Calculated properties

At the HSE06@PBE level, a neutral Ta vacancy in monoclinic LaTaO4 (P21/c) (24-atom cell) shows a theoretical max. energy gap near EF of 2.771 eV, a theoretical highest occupied to lowest unoccupied eigenvalue gap of 2.444 eV, a net spin magnetisation per cell of 1 μB and a largest on-site spin moment of 0.261 μB. According to DFT-PBEsol, SnC (I-4m2) (-1.5% biaxial strain in the (001) plane) has a theoretical max. energy gap near EF of 0.826 eV and a theoretical highest occupied to lowest unoccupied eigenvalue gap of 0.826 eV. According to hybrid DFT (HSE06), a neutral Cl-on-Sn antisite (ClSn) in a sheet of CdSnCl6 (cell size N_atoms = 32) has a theoretical max. energy gap near EF of 1.293 eV, a theoretical highest occupied to lowest unoccupied eigenvalue gap of 0.843 eV, a net spin magnetisation per cell of 1 μB and a largest on-site spin moment of 0.361 μB. At the PBEsol+D3(BJ) level, Cd2MgZnS3Te (Pm) shows a theoretical max. energy gap near EF of 1.208 eV and a theoretical highest occupied to lowest unoccupied eigenvalue gap of 1.208 eV. At the hybrid DFT (HSE06) level, Pb substituting for In in ScInN2 (R-3m) (under -2% of biaxial strain in the (0001) plane ({111} on the underlying cubic axes), 1 in 7) (remark: doubtful: a missing or small moment may come from starting with too little spin, or none) shows a theoretical max. energy gap near EF of 1.431 eV, a theoretical highest occupied to lowest unoccupied eigenvalue gap of 0.000 eV, a net spin magnetisation per cell of 0.000 μB and a largest on-site spin moment of 0.000 μB. At the HSE06@PBE level, a neutral O vacancy (VO) in Si2N2O (Cmc21) (cell size N_atoms = 40) shows a theoretical max. energy gap near EF of 5.736 eV and a theoretical highest occupied to lowest unoccupied eigenvalue gap of 5.736 eV. According to r2SCANh, As substituting for N (AsN) (next to 1 Ga and 3 In) in InGa2N3 (P63mc) (1 out of 18) has a theoretical max. energy gap near EF of 0.452 eV and a theoretical highest occupied to lowest unoccupied eigenvalue gap of 0.452 eV. At the r2SCAN+rVV10 level, a neutral P interstitial in AlPS2Se2 (P-4) (24-atom cell) shows a theoretical max. energy gap near EF of 1.132 eV and a theoretical highest occupied to lowest unoccupied eigenvalue gap of 0.000 eV. At the PBE0@PBE level, YH3O3 (P63) shows a theoretical max. energy gap near EF of 6.734 eV and a theoretical highest occupied to lowest unoccupied eigenvalue gap of 6.734 eV. According to DFT-PBEsol, a neutral S-on-Mo antisite in a sheet of MoS2 (under -2.4% of biaxial strain in its plane, 36-atom cell) has a theoretical max. energy gap near EF of 0.662 eV and a theoretical highest occupied to lowest unoccupied eigenvalue gap of 0.388 eV. According to PBE0@PBE, In2AlN3 (Cmc21) has a theoretical max. energy gap near EF of 2.657 eV and a theoretical highest occupied to lowest unoccupied eigenvalue gap of 2.657 eV. As measured, CaSb2O6 (P-31m) has a band gap of 3.6 eV (layered structure). At the DFT-PBE level, PbSb2O6-type CaSb2O6 (P-31m) shows a theoretical max. energy gap near EF of 2.720 eV and a theoretical highest occupied to lowest unoccupied eigenvalue gap of 2.720 eV. As measured, SnSe2 (P-3m1) has a band gap of 1.03 eV (CdI2 type, single crystal, 77 K, indirect, forbidden transitions, phonon energy ignored, optical absorption edge). According to PBEsol0, 1T-SnSe2 has a theoretical max. energy gap near EF of 1.810 eV and a theoretical highest occupied to lowest unoccupied eigenvalue gap of 1.810 eV. At the DFT-PBE level, Zr substituting for Ti (ZrTi) in TiSiC2 (R3m) (1 out of 7) shows a theoretical max. energy gap near EF of 1.233 eV and a theoretical highest occupied to lowest unoccupied eigenvalue gap of 1.233 eV. As measured, AgCuS (room-temperature orthorhombic (beta), Cmc21) has a band gap of 0.9 eV (optical diffuse reflectance). According to HSE06+D3(BJ), AgCuS (Cmcm) has a theoretical max. energy gap near EF of 1.090 eV and a theoretical highest occupied to lowest unoccupied eigenvalue gap of 1.090 eV. According to DFT-PBEsol, a neutral Se-on-Sn antisite (SeSn) in a sheet of SnSSe (in-plane strain εxx = εyy = +2.4%, 36 atoms per cell) has a theoretical max. energy gap near EF of 1.094 eV and a theoretical highest occupied to lowest unoccupied eigenvalue gap of 1.094 eV.